When zinc blende gallium(III) nitride [F-43m] (+3% (110) biaxial strain) is calculated with HSE06@PBE, the calculated smallest direct gap is 2.449 eV. In experiments on unstrained GaN (zincblende, F-43m), the band gap is 3.3 eV (0 K, direct).
When Li2TaAsO6 [R3] (-1.2% biaxial strain in the (0001) plane) is calculated with HSE06@PBE, the calculated smallest direct gap is 4.877 eV.
When theta-aluminium oxide [C2/m] (+3% (001) biaxial strain) is calculated with DFT (PBEsol), the calculated smallest direct gap is 4.250 eV. As measured, unstrained Al2O3 (α, R-3c) has a band gap of 8.7 eV (single crystal).
We ran WC on silver(I) sulfide (Ag2S) [Pn-3m] and found that its calculated smallest direct gap is 1.684 eV. As measured, Ag2S (P21/c) has a band gap of 1.0 eV (300 K).
When CdPbCs2Br6 [Pmm2] (lattice parameters set to Cs2PbZnBr6 values) is calculated with HSE06@PBE, the calculated smallest direct gap is 2.502 eV.
We ran HSE06+D3(BJ) on ordered CuGa0.5Al0.5O2 [P-3m1] and found that its calculated smallest direct gap is 3.924 eV.
We ran rVV10 on GaB3N2P2 [Pmm2] and found that its calculated smallest direct gap is 1.423 eV.
We ran PBE0 on Ti3GeO8 [P3m1] (+2% (11-20) biaxial strain) and found that its calculated smallest direct gap is 5.677 eV.
When In5GaAl2N8 [Cm] (-3.6% biaxial strain in the (001) plane, other dimensions held) is calculated with DFT (r2SCAN), the calculated smallest direct gap is 1.099 eV.
We ran hybrid DFT (HSE06) on GaAlAs2 [P3m1] and found that its calculated smallest direct gap is 1.841 eV.
When ordered GaSbSe0.5Te2.5 [Cm] (lattice parameters set to In2Sb2SeTe5 values) is calculated with DFT-LDA (remark: doubtful: the gap is so narrow that the bands may be crossed or inverted), the calculated smallest direct gap is 0.437 eV.
When Ga3As2Sb [Imm2] (-3% (100) biaxial strain) is calculated with DFT (PBEsol), the calculated smallest direct gap is 0.254 eV.
We ran DFT (PBEsol) on SiC [Cm] and found that its calculated smallest direct gap is 0.652 eV. When SiC (3C, F-43m) is measured, the smallest direct gap is 6.0 eV (298 K).
When ordered In0.25Al0.75Sb [Pmm2] (-2.25% (100) biaxial strain) is calculated with TASK, the calculated smallest direct gap is 1.716 eV.
We ran GW (G0W0 from PBE) on ordered In0.5Al0.5N [P3m1] (under uniaxial strain of +3% in the [0001] direction) and found that its calculated smallest direct gap is 1.032 eV. In the lab, In0.5Al0.5N (alloy, wurtzite, P63mc) shows an optical gap of 2.56 eV (film, sputtered on sapphire, degenerate n-type 10^20-10^21 cm-3, Burstein-Moss shifted).
When a 2D slab of molybdenum(IV) telluride (MoTe2) (biaxial in-plane strain ε = -1%) is calculated with PBE+SOC, the calculated smallest direct gap is 1.181 eV.
We ran DFT (PBEsol) on cubic perovskite strontium hafnium oxide and found that its calculated smallest direct gap is 3.952 eV. Experimentally, SrHfO3 (Pnma) has a band gap of 6.1 eV (film, spectroscopic ellipsometry).
When ordered Cd0.5Zn0.5Al2O4 [F-43m] is calculated with DFT (PBEsol), the calculated smallest direct gap is 3.004 eV.
We ran GW (G0W0 from PBE) on Ga4Se3S [P3m1] and found that its calculated smallest direct gap is 1.924 eV.
We ran PBE0 on Ti2PbCaO6 [I4mm] and found that its calculated smallest direct gap is 4.673 eV.
When monoclinic H2CdO2 (under uniaxial strain of +1% in the [100] direction) is calculated with HSE06@PBE, the calculated smallest direct gap is 3.310 eV.
We ran hybrid DFT (HSE06) on Sc3YAl2O9 [P3m1] and found that its calculated smallest direct gap is 4.695 eV.
When SiC7 [P-43m] is calculated with HSE06@PBE, the calculated smallest direct gap is 3.995 eV.
When LiScS2 [P-6m2] is calculated with GW (G0W0 from PBE), the calculated smallest direct gap is 2.538 eV.